Computed values

Task: estimate the PBE+D3 result for C15 Ir2Sc [Fd-3m].
Answer: mean atomic volume 16.4 Å^3/atom
Experiment gives it a volume of 16.53 Å³/atom (diffraction).

Task: estimate the SCAN result for cubic mercury(II) fluoride.
Answer: lattice parameter along the a axis 5.537 Å
Experimentally, it has a = 5.55 Å (fluorite type (C1)).

Q: What does r2SCAN-L give for KSb [P21/c]?
A: The mean atomic volume is 38.1 Å^3/atom.
Experimentally, it has a volume of 37.95 Å³/atom (diffraction).

Task: estimate the r2SCAN+D3 result for CrO2Pd [R-3m].
Answer: lattice parameter along the a axis 2.903 Å and cell parameter along the c axis 18.151 Å
Experiment gives it a = 2.923, c = 18.093 Å (delafossite, 300 K, hexagonal setting, synchrotron X-ray powder diffraction).

Q: What does BEEF-vdW give for cubic BaF2 [Fm-3m]?
A: The formation energy per atom is -4.07 eV atom⁻¹.
Experimentally, it has a formation enthalpy of -1207.1 kJ/mol (298 K).

Q: What does AM05 give for magnesia (MgO)?
A: The elastic tensor component C33 is 284 GPa, the elastic tensor component C44 is 144 GPa and the elastic tensor component C66 is 144 GPa.
Experiment gives it a C44 of 154.6 GPa (rock-salt, single crystal, 293 K).

Task: estimate the HSEsol result for Sc5Ga3 [P63/mcm].
Answer: mean atomic volume 20.6 Å^3/atom

Task: estimate the RPBE result for NiSO4·H2O [C2/c] (remark: in its own antiferromagnetic order).
Answer: net magnetic moment μ 0.00 μB/atom

Q: What does MS2 give for chalcopyrite silver aluminium telluride?
A: The mean atomic volume is 29.9 Å^3/atom.
As measured, AgAlTe2 (I-42d) has a volume of 29.31 Å³/atom (diffraction).

Task: estimate the DFT-r2SCAN result for B11Ba4FO20 [Cmc21].
Answer: mean atomic volume 12.2 Å^3/atom
In experiments on B11Ba4FO20 (Cmc21), the volume is 12.04 Å³/atom (296 K, diffraction).

Q: What does PET-OMATPES (a learned potential that was trained on r2SCAN), at its own relaxed structure and not DFT's give for NaFeO2 [Pna21]?
A: The mean atomic volume is 13.6 Å^3/atom.
In the lab, it shows a volume of 13.60 Å³/atom (diffraction).

Task: estimate the PBE+U result for KLuW2O8 [C2/c].
Answer: formation energy per atom -2.65 eV atom⁻¹